EAM (force field) run on CoMoTi in Ima2, #46, +2.4% (100) biaxial strain finished: volume per atom = 15 A^3/atom
PET-OMAD-S (machine-learned potential) run on Ga3InB2P6 in P3m1, #156 finished: volume per atom = 18 A^3/atom
PET-OMat-S (machine-learned potential) run on AgMo in Cmmm, #65, -2.4% (100) biaxial strain finished: volume per atom = 16 A^3/atom
rev-vdW-DF2 run on AlB2N3 in Cm, +2.4% biaxial strain in the (001) plane finished: volume per atom = 9 A^3/atom
PBEsol run on AlInCdO4 in R3m, #160 finished: volume per atom = 12 A^3/atom
LDA run on BiNaS2 in R-3m, #166, +1.5% (0001) biaxial strain finished: volume per atom = 23 A^3/atom
CHGNet 0.3.0 (machine-learned potential) run on 4H-SiC, -0.75% (0001) biaxial strain finished: volume per atom = 10 A^3/atom; vs measured: unstrained SiC (R3m): volume = 10.33 Å³/atom (diffraction)
PET-MAD-S 1.6 (machine-learned potential) run on Cd5S2Se2Te in I-4m2, #119, +0.75% (100) biaxial strain finished: volume per atom = 29 A^3/atom